DFT results

According to r²SCAN, the (100) face of Mg4MnSTe4 in I-4 (4.9 Å thick film) has a largest on-site spin moment of 4.474 Bohr magnetons. At the TM level, a Zn-for-In substitution in AsInS4 in I-4 (1 of 5 replaced) (remark: doubtful: the moment doesn't fit the electron count, so bands are partly filled on this k-mesh) shows a M_tot per cell of 0.696 Bohr magnetons and a largest on-site spin moment of 0.053 Bohr magnetons. At the r²SCAN level, the neutral O vacancy (site 2 of 4) in cadmium zinc oxide CdZn6O7 in C2 (28 atoms/cell) shows a calculated widest gap in the density of states around EF of 1.694 eV and a calculated highest occupied to lowest unoccupied eigenvalue gap of 1.694 eV. At the HISS+SOC level, the (10-10) surface of Ti2RuAl3 in P63/mmc (13.2 Å film) shows a calculated bandgap of 0.00 eV. According to HSE, the (010) face of potassium aluminum titanium oxide KAlTi2O6 in C2/c (11.4 Å thick film) has a surface energy per unit area of 1.25 J/m^2. At the HSE03 level, a Sb-for-Sn substitution in C2GeSi2Sn in P6_3mc (1 of 8 replaced) shows an electronic density of states near the Fermi level (within about 0.4 eV) of 0.146 states/eV per atom. According to BEEF-vdW, the (010) face of intermetallic Y2Al in Pnma (7.6 Å thick film) has a surface energy per unit area of 1.22 J/m^2. At the r²SCAN level, the potassium thallium sulfide KTlS3 in Cc shows a calculated widest gap in the density of states around EF of 1.156 eV and a calculated highest occupied to lowest unoccupied eigenvalue gap of 1.156 eV. At the HSE level, a Pb-for-Nb substitution in BaNb2O6 (barium metaniobate) in Pbam (25% Pb doping) (remark: doubtful: the cells may be in different spin or electronic states, so their differences needn't come from the stated change) shows a calculated widest gap in the density of states around EF of 2.118 eV and a calculated highest occupied to lowest unoccupied eigenvalue gap of 2.118 eV. When undoped BaNb2O6 (C2221) is measured, the band gap is 3.84 eV (powder, diffuse reflectance). According to r²SCAN, the (111) surface of NbRh3 in Pm-3m (8.9 Å film) has a mean NN distance of 2.600 Å, a height difference between the highest and lowest nuclei in the film of 6.616 Å and a minimum interatomic distance of 2.582 Å. At the HSE level, a sheet of NbSe2I2 shows a calculated widest gap in the density of states around EF of 2.087 eV and a calculated highest occupied to lowest unoccupied eigenvalue gap of 2.087 eV. According to r²SCAN, intermetallic TaHg3 in Pm-3m has a lattice parameter along the a axis of 4.305 Å. At the rSCAN level, ordered Ge0.75Si0.25 in Pmc2_1 shows a calculated widest gap in the density of states around EF of 0.402 eV and a calculated highest occupied to lowest unoccupied eigenvalue gap of 0.402 eV. According to HSE, a slab model of the (110) surface of CaSnO3 (calcium stannate) (~12 Å thick, indexed on the ordered crystal's axes, outermost Ca replaced by Pb) has an EA of 3.30 eV. At the r²SCAN+SOC level, the neutral S vacancy (next to 1 Cd, 2 Hg and 1 Zn) in cadmium mercury zinc sulfide Cd2HgZnS4 in P1 (32 atoms per supercell, pure elements as reference) (remark: doubtful: it includes the strain energy of another functional's geometry) shows a defect formation energy of 2.00 eV. According to sX-LDA, the sodium titanium chloride NaTi2Cl6 in P-31m has a calculated highest occupied to lowest unoccupied eigenvalue gap of 1.073 eV and a largest on-site spin moment of 1.324 Bohr magnetons. At the HSE level, the neutral Te vacancy (site 2 of 2) in BiGe3Sc8Te4 in R-3m (32 atoms per supercell, pure elements as reference) (remark: doubtful: it includes the strain energy of another functional's geometry) shows a defect formation energy of 4.05 eV. At the rev-vdW-DF2 level, the (100) face of lanthanum palladium zinc silicide LaPdZn2Si in Imm2 (8.5 Å thick film) (remark: doubtful: it includes the strain energy of another functional's geometry) shows a surface energy per unit area of 1.26 J/m^2. According to GGA-PBEsol, Ca3Mg5C16 in Fmmm has a hole effective mass (harmonic mean over directions) of 1.333 m_e. According to r²SCAN, Cd3MgSTe5Zn2 in Cm has a volume per atom of 30.9 Å³/atom. According to GGA-PBEsol, the cesium manganese bromide Cs2MnBr6 in Fm-3m has a volume per atom of 32.5 Å³/atom. At the GGA-PBEsol level, intermetallic Ti2Co4Al3 in P-3m1 shows a lattice parameter along the a axis of 4.079 Å and a length of lattice vector c of 7.694 Å. According to GGA-PBEsol, the (110) face of intermetallic BaSr4Ca in P4/mmm (13.3 Å thick film) has a calculated bandgap of 0.00 eV. At the LDA level, an atomically thin sheet of BrPoSb in P3m1 (2 monolayers) (remark: doubtful) shows an EA of 6.36 eV. According to LDA, As3GeInZn in Cm (remark: doubtful: it includes the strain energy of another functional's geometry) has an E_f of -0.13 eV per atom. According to LDA, the (010) face of Ag2GeK2Se4 in Fddd (10.2 Å thick film) (remark: doubtful: it includes the strain energy of another functional's geometry) has a surface energy per unit area of 0.27 J/m^2. At the GGA-PBEsol level, the (100) face of intermetallic Ni2InSn2 in Pmmn (8.8 Å thick film) shows a surface energy per unit area of 0.80 J/m^2. At the MACE-MPA-0 (machine-learned potential) level, a neutral Al antisite on the Ga site (next to 4 Sb) in AlAs2Ga4Sb3 in Cm (30 atoms per supercell, pure elements as reference) shows a defect formation energy of -0.02 eV. According to LDA, a Tl-for-In substitution in intermetallic Mg7In2Ga2 in C2/m (1 of 6 replaced) (remark: doubtful: it includes the strain energy of another functional's geometry) has an energy of substitution of 0.08 eV. According to HSE12s, an atomically thin sheet of Sb2S3 (antimony trisulfide) in P-1 (1L) has an average electron effective mass of 0.62 m_e. According to HSE, Y2ScTi3Pt3 in Amm2 has a calculated bandgap of 0.00 eV. At the r²SCAN level, intermetallic Mg3IrCu in Cmcm shows an electronic density of states near the Fermi level (within about 0.2 eV) of 0.386 states/eV per atom.